Simulation summary

KAg2SbS4 (space group I-42m) was studied in r2SCAN meta-GGA, where its static dielectric constant ε0 equals 10.

Within r2SCAN meta-GGA, cubic Ce₄Rh₃ (space group I4̄3d) is found to have a volume per atom of 24 A^3/atom.

orthorhombic Au₃TlSi (space group Amm2) was studied in HSE06, intrinsic part, bands filled at 300 K, where its σSH (HSE06) equals 8 ħ/e S/cm and its HSE06 spin Hall conductivity with spin polarization parallel to the spin current equals 197 ħ/e S/cm.

Within r2SCAN meta-GGA, orthorhombic Au₂TlSb (space group Pmc2₁) (no spin) is found to have a volume per atom of 27 A^3/atom.

Within phonons alone in r2SCAN, at 300 K, RbRuAs (space group P4/nmm) is found to have an electron MFP at 300 K from r²SCAN of 10.5 nm.

orthorhombic ZnGeN₂ (element: Ge) was studied in r2SCAN+rVV10, harmonic, where its lowest optical phonon frequency ω_opt(Γ) in r2SCAN (< 0 if imaginary) equals 130 cm⁻¹, its frequency of the top phonon branch at Γ at the r2SCAN level, ignoring LO-TO splitting equals 790 cm⁻¹, its r2SCAN frequency of the softest cell-doubling mode (imaginary shown as negative) equals 97 cm⁻¹, its r2SCAN most negative phonon frequency (0 if no imaginary modes) equals 0 cm⁻¹, its highest r2SCAN phonon frequency equals 827 cm⁻¹ and its first moment of the normalized r2SCAN phonon density of states equals 418 cm⁻¹. Experimentally, ZnGeN2 (Pna21) has a highest zone-centre phonon of 785.9 cm⁻¹ (single crystal, polarized micro-Raman).

Within r2SCAN, of the electrons alone, rhombohedral HgTi(BO₃)₂ (space group R3̄) is found to have a refractive index anisotropy (Δn) of 0.159 and a refractive index (RI) of 2.206.

Within r2SCAN+rVV10, KInBr2 (space group R-3m) is found to have a mass density of 3.68 g/cm^3, an energy relative to the most stable decomposition products of 46 meV per atom and a cohesive energy Ec of 2.95 eV per atom.

Within HSE06 hybrid DFT, tetragonal K₂SrTa₂O₇ (space group I4/mmm) is found to have a volume per atom of 14 A^3/atom. Experiment gives it a volume of 14.42 Å³/atom (diffraction).

Zr3Nb2Ge3B (space group Cmc21) was studied in r2SCAN meta-GGA, where its formation energy equals -0.6 eV per atom.

monoclinic KY(TeO₃)₂ (space group P2₁/c) was studied in HSE06 hybrid DFT, where its computed band gap equals 4.8 eV.

ScHfI6 (space group R3) was studied in r2SCAN+rVV10, where its spin polarization of the current (negative for minority spin) equals 100 %, its rms Fermi velocity equals 1.40 10⁵ m/s, its minimum plasma energy ħω_p over all directions equals 0.45 eV, its bulk resistivity times mean free path, ρ0λ equals 76.8 10⁻¹⁶ Ω m², its resistivity × electron MFP, best axis equals 56.1 10⁻¹⁶ Ω m² and its ρ0λ along the worst transport axis equals 295.7 10⁻¹⁶ Ω m².

Within r2SCAN meta-GGA, tetragonal Ca₂ZnWN₄ (space group I4̄) is found to have a formation energy of -0.9 eV per atom.

rhombohedral Tl₃OCl (space group R3̄) was studied in HSE06 hybrid DFT, where its volume per atom equals 29 A^3/atom.

Within r2SCAN+D4, orthorhombic ordered NBr₀.₅Cl₀.₅ (space group Imma) is found to have a magnetic moment of 0.0 Bohr magnetons per atom.

Within a constant relaxation time in r2SCAN with spin-orbit coupling, cubic CaAuAs (space group F4̄3m) (temperature: 300) is found to have an undoped Seebeck coefficient at 300 K of -65 μV/K.

Ba2ZrTiS6 (space group I4) was studied in r2SCAN+rVV10, where its volume per atom equals 23 A^3/atom.

LiY3SiSe6S (space group P21) was studied in r2SCAN+rVV10, where its maximum thickness-extensional electromechanical coupling k_t² equals 22.5 %, its highest longitudinal piezoelectric charge constant equals 56.4 pC/N, its piezoelectric coefficient e33 along the direction of its maximum equals 1.98 C m⁻², its highest e31,f of a substrate-clamped film equals 1.79 C m⁻², its piezoelectric voltage coefficient g33 along the direction of its maximum equals 181.2 mV m/N and its maximum piezoelectric energy-harvesting FOM (e31,f)²/(ε_0ε_r) equals 13.7 GPa.

monoclinic K₂(ClF₄)(HF₂) (space group C2/m) was studied in HSE06 hybrid DFT, where its computed min. direct gap equals 6.01 eV, its mass density equals 2.40 g/cm^3 and its energy relative to the most stable decomposition products equals 12 meV per atom.

KH3Cl4 (space group R3m) was studied in r2SCAN+rVV10, where its mass density equals 1.59 g/cm^3, its energy relative to the most stable decomposition products equals 32 meV per atom and its cohesive energy Ec equals 2.68 eV per atom.

rhombohedral Li₅Al₆H₄ (space group R3̄m) was studied in r2SCAN meta-GGA, where its computed band gap equals 0.0 eV.

tetragonal BaLa₂ZnO₅ (space group I4/mcm) was studied in HSE06 hybrid DFT, where its computed band gap equals 4.7 eV. Measurements on it find an optical gap of 4.7 eV (roughly, from a Tauc plot for an indirect gap, at an unstated temperature, by diffuse reflectance, on a powder).

orthorhombic Hg(SCN)Cl (space group Pnma) was studied in r2SCAN+rVV10 (remark: without LO-TO splitting), where its ω_max(Γ) equals 2145 cm⁻¹.

hexagonal CsLuS₂ (space group P6₃/mmc) was studied in HSE06 hybrid DFT, where its computed min. direct gap equals 3.92 eV and its mass density equals 5.52 g/cm^3.

Within a calculation of effective masses (r2SCAN on HSE06+D3's structure, without spin-orbit coupling), monoclinic NbSe₂Br₂ (space group C2/m) is found to have an average hole effective mass of 1.75 m0, an electron DOS mass of 4.37 m0, an electron effective mass along the lightest direction (r2SCAN) of 0.25 m0, a largest principal value of the conduction-band effective mass tensor of 7.53 m0, an energy separation to the next conduction band at the CBM of 1.06 eV and a DOS effective mass md* for holes of 3.16 m0.

YBiO2Cl2 (space group P4/nmm) was studied in r2SCAN+D4, where its frequency of the lowest-lying optic mode at the zone centre equals 29 cm⁻¹, its frequency of the highest optical mode at the Γ point (LO–TO splitting included) equals 563 cm⁻¹ and its smallest principal static dielectric constant equals 10.74.

SrSi2 (space group P-3m1) (no spin) was studied in r2SCAN meta-GGA, where its mass density equals 3.39 g/cm^3, its cohesive energy Ec equals 4.13 eV per atom and its density of states at the Fermi level equals 0.173 per eV per atom. In the lab, SrSi2 (cubic, P4332) shows a density of 3.35 g/cm³.

Within r2SCAN+rVV10, CaHgOBr2 (space group P21/m) is found to have a mass density of 5.61 g/cm^3, an energy relative to the most stable decomposition products of 17 meV per atom and a cohesive energy Ec of 3.40 eV per atom.

NbO(PO4) (space group Cc) was studied in r2SCAN, of the electrons alone, at long wavelengths, where its refractive index (RI) equals 1.920 and its refractive index anisotropy (Δn) equals 0.162.

B2 PdBe was studied in DFT (PBE), where its magnetic moment equals 0.0 Bohr magnetons per atom.

Within HSE06 hybrid DFT, monoclinic PbTeO₃ (space group P2₁/m) is found to have a computed min. direct gap of 3.20 eV.

monoclinic CsKCd₃O₄ (space group Cm) was studied in r2SCAN meta-GGA, where its formation energy equals -1.2 eV per atom.